Calculated properties

Within TASK, RbIBr2 [R-3m] is found to have a calculated VBM–CBM gap of 2.77 eV. Within r²SCAN+rVV10, hexagonal AuRh [#187] (in the unit cell of IrRh) is found to have a calculated VBM–CBM gap of 0.00 eV. Within HSE06, tetragonal ScPd$_4$ZnGa$_2$ [#123] is found to have a calculated VBM–CBM gap of 0.00 eV. monoclinic Sr$_2$LuWO$_6$ [#12] (+6.75% [100]/[010] shear strain) was studied in HSE06, where its calculated VBM–CBM gap equals 0.00 eV. Within WC, triclinic Sr$_2$Ga$_2$Al$_2$Te$_5$S$_3$ [#1] is found to have a calculated VBM–CBM gap of 1.45 eV. Within r²SCAN+D3(BJ)+SOC, trigonal TiPt$_2$S$_2$Se$_4$ [#156] (under an applied pressure of 4 GPa) is found to have a calculated VBM–CBM gap of 0.00 eV. Within HSE06, CaH2Pt [R-3m] is found to have a calculated VBM–CBM gap of 1.36 eV. Measurements on Mg2GeO4 (spinel, Fd-3m) find an optical gap of 5.1 eV (film, spectroscopic ellipsometry). Within BLYP, Mg2GeO4 [Fd-3m] (+1.5% uniaxial strain along [001]) is found to have a calculated VBM–CBM gap of 2.95 eV. Within SCAN, trigonal InAl$_3$SbAs$_3$ [#156] (in the unit cell of GaAl$_3$SbAs$_3$) is found to have a calculated VBM–CBM gap of 0.84 eV. Within r2SCAN, tetragonal Ba$_2$Sc$_2$P$_2$C [#139] is found to have a calculated VBM–CBM gap of 0.00 eV. hexagonal WRu$_3$Co$_2$ [#187] was studied in HSE06, where its calculated VBM–CBM gap equals 0.00 eV. Within WC, rhombohedral perovskite CsGeCl$_3$ is found to have a calculated VBM–CBM gap of 0.75 eV. Within mTASK, AgAlGeO4 [I-4] is found to have a calculated VBM–CBM gap of 3.41 eV. Within HSE06+D3(BJ), GeGaSbSe [P3m1] is found to have a calculated VBM–CBM gap of 0.49 eV. Within HSEsol+SOC, orthorhombic TiIrCu [#63] is found to have a calculated VBM–CBM gap of 0.00 eV. tetragonal AlBN$_2$ [#115] (under an applied pressure of 2.5 GPa) was studied in B1WC, where its calculated VBM–CBM gap equals 4.30 eV. Within HSE06, rhombohedral Cd$_4$HgSe$_2$Te$_3$ [#160] is found to have a calculated VBM–CBM gap of 0.72 eV. rhombohedral GeSi$_6$C$_7$ [#160] (in the unit cell of SnSi$_6$C$_7$) was studied in mBJ, where its calculated VBM–CBM gap equals 2.60 eV. In experiments on Si0.4Ge0.6 (alloy, amorphous), the optical gap is 1.41 eV (film, hydrogenated alloy). orthorhombic Si$_2$Ge$_3$ [#74] was studied in HSE06, where its calculated VBM–CBM gap equals 0.99 eV. Ag3Cu [I4/mmm] was studied in HSE06, where its calculated VBM–CBM gap equals 0.00 eV. Experimentally, Cu2GaAlTe4 (alloy, I-42d) has a band gap of 1.65 eV (film, optical absorption). tetragonal Cu$_2$GaAlTe$_4$ [#121] (in the unit cell of Cu$_2$InAlTe$_4$) was studied in HISS+SOC, where its calculated VBM–CBM gap equals 0.98 eV. Within r²SCAN-L, Ra2SO [Imm2] is found to have a calculated VBM–CBM gap of 2.17 eV. Within HSE06, tetragonal BaNiPF [#129] (-1.6% equibiaxial strain in (001)) is found to have a calculated VBM–CBM gap of 0.00 eV. Measurements on Al0.25Ga0.75N (alloy, amorphous) find an optical gap of 4.1 eV (film, from transmission cutoff near 300 nm, UV-visible transmission). Within HSE06, rhombohedral Ga$_3$AlN$_4$ [#160] (+1.6% [11$\bar{2}$0] uniaxial strain) is found to have a calculated VBM–CBM gap of 3.34 eV. Within HISS, tetragonal Sr$_2$SiO$_4$ [#139] is found to have a calculated VBM–CBM gap of 6.63 eV. In experiments on Ga3P2Sb (alloy, F-43m), the band gap is 1.65 eV (film). trigonal Ga$_3$P$_2$Sb [#156] was studied in MVS, where its calculated VBM–CBM gap equals 0.78 eV. Within r²SCAN0, tetragonal LiZn$_2$GaS$_4$ [#121] (under an applied pressure of 15 GPa) is found to have a calculated VBM–CBM gap of 5.01 eV. tetragonal NaInI$_4$ [#82] was studied in HISS+SOC, where its calculated VBM–CBM gap equals 3.83 eV. Within r²SCAN+SOC, cubic Ti$_4$N [#221] (in the unit cell of Zr$_4$N) is found to have a calculated VBM–CBM gap of 0.00 eV. Within WC, YZnNiGe2 [I-4m2] is found to have a calculated VBM–CBM gap of 0.00 eV. When unstrained BN (hexagonal, P63/mmc) is measured, the band gap is 6.4 eV (approximate). Within r²SCAN+rVV10, h-BN (uniaxial [1$\bar{1}$00] strain of +3.6%, laterally clamped) is found to have a calculated VBM–CBM gap of 4.52 eV. Within HISS, rhombohedral ZnCrF$_6$ [#148] is found to have a calculated VBM–CBM gap of 4.50 eV.